{"formula": "orthorhombic AgZnCl₃", "sg": "#36", "xc": "vdW-DF2", "remark": "without LO-TO splitting", "highest zone-center phonon [cm⁻¹]": 283}
{"formula": "tetragonal Be₂SnSiAs₄", "sg": "#82", "xc": "HISS", "remark": "without LO-TO splitting", "highest zone-center phonon [cm⁻¹]": 567}
{"formula": "cubic ZrTaMo₂", "sg": "#225", "xc": "PBEsol", "remark": "without LO-TO splitting", "highest zone-center phonon [cm⁻¹]": 231}
{"formula": "cubic NbRuAs", "sg": "#216", "xc": "r²SCAN", "remark": "without LO-TO splitting", "highest zone-center phonon [cm⁻¹]": 244}
{"formula": "MgCd2Zn2Se5", "sg": "I-4m2", "xc": "PBEsol", "remark": "without LO-TO splitting", "highest zone-center phonon [cm⁻¹]": 316}
{"formula": "L12 TiNi₃", "xc": "r²SCAN", "remark": "without LO-TO splitting", "highest zone-center phonon [cm⁻¹]": 279}
{"formula": "orthorhombic Ba₂Pt₂Zn", "sg": "#71", "xc": "PBEsol", "remark": "without LO-TO splitting", "highest zone-center phonon [cm⁻¹]": 177}
{"formula": "cubic V₃PdN", "sg": "#221", "xc": "LDA", "remark": "without LO-TO splitting", "highest zone-center phonon [cm⁻¹]": 741}
{"formula": "TiNH", "sg": "F-43m", "case": "+3% shear strain between [001] and [110]", "xc": "LDA", "remark": "without LO-TO splitting", "highest zone-center phonon [cm⁻¹]": 1228}
{"formula": "orthorhombic CrRh", "sg": "#51", "xc": "SevenNet-l3i5 (machine-learned potential)", "remark": "without LO-TO splitting", "highest zone-center phonon [cm⁻¹]": 269}
{"formula": "tetragonal Ca₂SiTe₄", "sg": "#121", "xc": "GAM", "remark": "without LO-TO splitting", "highest zone-center phonon [cm⁻¹]": 349}
{"formula": "orthorhombic MnCo₄Al₂In", "sg": "#47", "xc": "r²SCAN", "remark": "doubtful; without LO-TO splitting", "highest zone-center phonon [cm⁻¹]": 341}
{"formula": "orthorhombic SrCaPt₂Ga₄", "sg": "#38", "xc": "PBEsol", "remark": "without LO-TO splitting", "highest zone-center phonon [cm⁻¹]": 206}
{"formula": "infinite-layer SrCuO2", "sg": "P4/mmm", "case": "+0.8% biaxial strain in the (001) plane", "xc": "optPBE-vdW", "remark": "without LO-TO splitting", "highest zone-center phonon [cm⁻¹]": 455, "expt.": "unstrained SrCuO2 (Cmcm): highest zone-centre phonon = 580 cm⁻¹ (single crystal, polarized far-infrared reflectivity fit)"}
{"formula": "NiWO4", "sg": "P2/c", "case": "+2% biaxial strain in the (001) plane, other dimensions held", "xc": "PBEsol", "remark": "not the ground state; without LO-TO splitting", "highest zone-center phonon [cm⁻¹]": 808, "expt.": "unstrained NiWO4 (monoclinic wolframite, P2/c): highest zone-centre phonon = 892 cm⁻¹ (single crystal, 300 K, polarized Raman scattering)"}
{"formula": "trigonal In₂PSb", "sg": "#156", "xc": "PBEsol", "remark": "without LO-TO splitting", "highest zone-center phonon [cm⁻¹]": 309}
{"formula": "orthorhombic RuPt₅", "sg": "#65", "case": "constrained to the RuIr₅ lattice", "xc": "PBEsol", "remark": "without LO-TO splitting", "highest zone-center phonon [cm⁻¹]": 234}
{"formula": "Co2NiZnN", "sg": "P4/mmm", "xc": "PET-OMat-S (machine-learned potential)", "remark": "without LO-TO splitting", "highest zone-center phonon [cm⁻¹]": 601}
{"formula": "monoclinic Ga₃AlN₃Sb", "sg": "#8", "case": "constrained to the In₃AlN₃Sb lattice", "xc": "PBEsol", "remark": "without LO-TO splitting", "highest zone-center phonon [cm⁻¹]": 493}
{"formula": "monoclinic AgCuGa₂Te₃S", "sg": "#8", "case": "(001) biaxial strain, ε = +1.5%", "xc": "r²SCAN", "remark": "without LO-TO splitting", "highest zone-center phonon [cm⁻¹]": 294}
{"formula": "tetragonal CdCoOS", "sg": "#129", "xc": "r²SCAN", "remark": "doubtful: the run may have ended in a false, metastable or unconverged electronic or spin state; without LO-TO splitting", "highest zone-center phonon [cm⁻¹]": 608}
{"formula": "orthorhombic Ag₂SnTe₃", "sg": "#44", "xc": "r²SCAN", "remark": "without LO-TO splitting", "highest zone-center phonon [cm⁻¹]": 189}
{"formula": "trigonal La₃In₂Ge", "sg": "#164", "xc": "PBEsol", "remark": "without LO-TO splitting", "highest zone-center phonon [cm⁻¹]": 146}
{"formula": "rhombohedral FrRb₂Ag₃As₂", "sg": "#166", "case": "constrained to the FrRb₂Ag₃P₂ lattice", "xc": "PBEsol", "remark": "without LO-TO splitting", "highest zone-center phonon [cm⁻¹]": 245}